DFT results

ordered InSe₀.₅S₀.₅ [P-6m2] by PBE+D3(BJ) -> atomic volume 27.8 A^3/atom
Cd2HgF6 [C2/c] by PBEsol -> atomic volume 13.5 A^3/atom
Zr₂CoNiSi₄ [Pm], under biaxial strain of +1.5% in the (001) plane by CHGNet 0.3.0 (machine-learned potential) -> strain energy per atom 2.498 meV per atom, avg. in-plane stress (+ = tension) 1.642 GPa
Ga2B3N4P [Imm2], on the lattice of Al2B3N4P by PBE -> conduction-band effective mass 0.44 m_e
Ga₄TeSe₂S [P3m1] by LDA (VWN) -> calculated band-gap energy 0.39 eV
ordered SnS₀.₁₂₅Te₀.₈₇₅ [Pmmm], under biaxial strain of -1% in the (100) plane by LDA -> calculated band-gap energy 0.00 eV
AlVO2Se2 [Cmmm], on the lattice of AlTaO2Se2 by TPSS -> magnetic moment 0.18 Bohr magnetons per atom
MnZn4 [Im-3m], -1% uniaxial strain along [001] by PBEsol (remark: not the ground state) -> calculated band-gap energy 0.00 eV
KAg₂PS₄ [I-42m], (100)-plane biaxial strain: +3%, cell clamped out of plane by B3LYP -> calculated direct band gap 3.273 eV
Y₂InGaO₆ [P-6m2], at 2 GPa by GLLB-SC -> calculated band-gap energy 4.82 eV
ordered Si₀.₅Ge₀.₂₅Sn₀.₂₅ [Pmm2], +1% strain applied along the [001] axis by PET-OMAD-S (machine-learned potential) -> atomic volume 24.0 A^3/atom
Sn₃V₂S₂Se₈ [P3m1] by PBE -> magnetic moment 0.15 Bohr magnetons per atom
IrP2 [P21/c] by PBEsol -> ρ 9.333 g/cc, mean distance to the closest neighbouring atom 2.256 angstrom, lattice parameter along the a axis 5.739 angstrom, cell parameter along the b axis 5.788 angstrom, unit-cell edge length c 5.851 angstrom, β (conventional cell) 111.5 deg; vs experiment: density 9.32 g/cm³ (300 K), a = 5.74, b = 5.79, c = 5.85 Å (powder, on the paper's own axes)
BaSrTi2O6 [Cm], +1% biaxial strain in the (001) plane by HSE06 -> calculated direct band gap 3.935 eV; vs experiment: BaSrTi2O6 (alloy, Pm-3m): smallest direct gap 3.96 eV (film, optical transmittance)
Hf₂ZrC₃ [P2₁/m] by LDA (remark: doubtful: it includes the strain energy of another functional's geometry) -> formation enthalpy -0.98 eV/atom
ZnIn2S4 [P63mc], -1% uniaxial strain along [1-100] by PBE+D3(BJ) -> lowest optical phonon frequency at Γ (imaginary shown as negative) 17.64 cm⁻¹
HfZr3O8 [Amm2] by PBE -> maximum first-shell O–neighbour separation r_max 2.082 angstrom
L10 PtPd, under biaxial strain of -1.5% in the (001) plane by rVV10 (remark: without LO-TO splitting) -> top zone-centre optical mode 194 cm⁻¹
FeCo₂Pd₂ [I4/mmm] by PBE -> magnetic moment 1.39 Bohr magnetons per atom
MgCd₂PAs [P3m1], +3.6% strain applied along the [11-20] axis by PBEsol -> lowest optical phonon frequency at Γ (imaginary shown as negative) 67.22 cm⁻¹
CrGeO₄ [Cmmm] by PBEsol (remark: doubtful: it includes the strain energy of another functional's geometry) -> formation enthalpy -1.86 eV/atom
GaAlN2 [Pmn21], at 2 GPa by GW (G₀W₀@PBEsol) -> calculated band-gap energy 4.47 eV
manganese(II) telluride (MnTe), two-dimensional crystal by LDA -> magnetic moment 0.70 Bohr magnetons per atom
TaNbMo2 [P2/m] by LDA (remark: doubtful: it includes the strain energy of another functional's geometry) -> formation enthalpy -0.06 eV/atom
Sn₂GePb₅ [Pmm2] by PET-OMAD-S (machine-learned potential) -> lowest optical phonon frequency at Γ (imaginary shown as negative) 14.28 cm⁻¹
ordered AlP₀.₄As₀.₆ [R3m], (0001)-plane biaxial strain: +1%, cell clamped out of plane by PET-OMat-S (machine-learned potential) -> strain energy per atom 2.415 meV per atom, avg. in-plane stress (+ = tension) 1.714 GPa
TaNbSi2C4 [P3m1], P3m1 order with 20% unlike pairs by LDA -> density of states N(E) averaged over approximately EF ± 0.4 eV 0.304 states/eV per atom
MgNi₃Mn₄O₁₂ [Im-3] by PBE+U -> lattice parameter along the a axis 7.283 angstrom
GeSi₅ [Imm2] by PBEsol (remark: without LO-TO splitting) -> top zone-centre optical mode 499 cm⁻¹
TiSnS4 [P3m1] by PBE+D3(BJ) -> atomic volume 20.6 A^3/atom
Pt₃IrGeSi₃ [Pm] by PBE -> average nearest-neighbor distance at the 10-coordinate Ir site 2.689 angstrom
PdCoGeSi [Pm] by SevenNet-0 (machine-learned potential) (remark: without LO-TO splitting) -> top zone-centre optical mode 378 cm⁻¹